DFT results

r2SCAN gives Li31MnO8SCl15 in P4mm a volume of 13 Å³/atom. r²SCAN+rVV10 predicts that Sn₄Sb₃ in R-3m has a density of 6.87 g/cm³, an energy above competing phases of 6 meV/atom, a cohesive energy of 3.19 eV/atom and a states at Fermi level of 0.31 per eV per atom. HSE06 gives Ca₂CuO₃ (dicalcium cuprate) in Immm a volume of 12 Å³/atom. As measured, Ca2CuO3 (Immm) has a volume of 12.56 Å³/atom (diffraction). r²SCAN+rVV10 gives Ti₃B₄Bi₂ in Immm a bulk modulus of 76 GPa. r2SCAN predicts that the (131) surface of V2MoC3 in C2/m has a work function of 4.3 eV. r²SCAN+rVV10 predicts that Li3Y5Te8 in R-3m has a volume of 28 Å³/atom. r2SCAN gives L21 Ru₂FeSn(331) a work function of 4.4 eV. r²SCAN+rVV10 predicts that MgBeCl₄ in Cmcm has a volume of 20 Å³/atom. r²SCAN+rVV10 predicts that Cs₃SbO₄ in Pnma has a formation energy of -1.8 eV/atom. HSE06 predicts that Nd28C2O41 in P3 (remark: 4f levels left out) has a computed band gap of 4.6 eV. r²SCANh predicts that Ag₂₃PbHgO₄(PO₄)₇ in P1 has a density of 6.75 g/cm³. r²SCAN+rVV10 gives B₇O₂N₅F₂ in P2₁ a formation energy of -1.9 eV/atom.